DFT results

| crystal | symmetry | system | functional | atomic volume [Å³ per atom] | experiment |
|---|---|---|---|---|---|
| Ir₈Li₃ZnGe₄ | I4/mmm, #139 | - | r2SCAN+SOC | 13.2 | - |
| Tl₄MnSnF₁₂ | R3̄m, #166 | - | SevenNet-0 (machine-learned potential) | 19.0 | - |
| C₁₅H₁₀O₂ | P1̄, #2 | - | PET-OMAD-S+D3(BJ) (machine-learned potential) | 9.0 | volume 9.78 Å³/atom (296 K, diffraction) |
| V2GaC | P63/mmc | -2.4% biaxial strain in the (10-10) plane | GGA-PBEsol | 11.2 | - |
| PdNi₂Zn | P4/mmm, #123 | - | r²SCAN | 12.3 | - |
| Rb₃SbBr₆ | Fm3̄m, #225 | - | revTPSS | 44.3 | - |
| Fe₃Co₂Ni₇ | C2, #5 | (001)-plane biaxial strain: -1% | MEAM (force field) | 11.1 | - |
| C₆H₉N₃S₂ | P2₁, #4 | (001)-plane biaxial strain: +2.4% | rVV10 | 12.1 | - |